Simulation summary

Hg4CdSeS4 (C2) by DFT-r2SCAN → volume per atom 25.2 Å^3/atom
Cu<sub>3</sub>AsSe<sub>4</sub> (Pmn2<sub>1</sub>) by DFT-r2SCAN → volume per atom 21.3 Å^3/atom
V<sub>2</sub>NaF<sub>6</sub> (P4<sub>2</sub>/mnm) by r2SCAN+U → volume per atom 12.3 Å^3/atom
SnAg<sub>2</sub>Tl<sub>2</sub>Te<sub>4</sub> (Fmm2) by DFT-HSE06 → volume per atom 32.0 Å^3/atom
Nb5Rh3N (P63/mcm) by DFT-r2SCAN → volume per atom 15.1 Å^3/atom
AuKS<sub>2</sub> (Pbam) by DFT-r2SCAN → volume per atom 25.3 Å^3/atom
FeLa<sub>2</sub>KO<sub>4</sub> (P-3m1) by DFT-r2SCAN → volume per atom 18.4 Å^3/atom
ThYTeBr<sub>5</sub> (Pm) by rev-vdW-DF2 → volume per atom 29.9 Å^3/atom
ZnGeF<sub>6</sub> (R3) by DFT-HSE06 → volume per atom 11.9 Å^3/atom
LiAlC<sub>2</sub>O<sub>6</sub> (C2/c) by DFT-HSE06 → volume per atom 9.0 Å^3/atom
K2CoMnS4 (Fddd) by DFT-r2SCAN → volume per atom 24.5 Å^3/atom
InHgAgI<sub>6</sub> (C2) by DFT-PBE → volume per atom 86.8 Å^3/atom
NaGeIO<sub>6</sub> (P312) by DFT-r2SCAN → volume per atom 12.5 Å^3/atom
InZn<sub>2</sub>CuS<sub>4</sub> (Pmn2<sub>1</sub>) by DFT-HSE06 → volume per atom 20.8 Å^3/atom
MgCs<sub>2</sub>Cl<sub>4</sub> (Pnma) by r2SCAN+rVV10 → volume per atom 33.2 Å^3/atom; vs measured: volume 34.72 Å³/atom (diffraction)
HfNbNi4Si4 (P4/mmm) by DFT-r2SCAN → volume per atom 13.1 Å^3/atom
GdO<sub>2</sub>H (Pnma) by DFT-r2SCAN → volume per atom 10.2 Å^3/atom
TaTlOCl<sub>4</sub> (C2) by r2SCAN+rVV10 → volume per atom 23.6 Å^3/atom
ZnCsAsS<sub>4</sub> (I-4) by r2SCAN+rVV10 → volume per atom 27.8 Å^3/atom
NaLiBa2F6 (Cmc21) by DFT-r2SCAN → volume per atom 17.4 Å^3/atom
SnPbAg<sub>4</sub>Te<sub>4</sub> (P-3m1) by HSEsol → volume per atom 27.1 Å^3/atom
GaOs<sub>6</sub>B<sub>3</sub> (P-6m2) by DFT-r2SCAN → volume per atom 11.9 Å^3/atom
Au<sub>3</sub>Na<sub>2</sub>Cs<sub>3</sub>S<sub>4</sub> (P2/m) by r2SCAN+rVV10 → volume per atom 31.1 Å^3/atom
NpUFr<sub>2</sub>O<sub>6</sub> (Fm-3m) by r2SCAN+U → volume per atom 17.2 Å^3/atom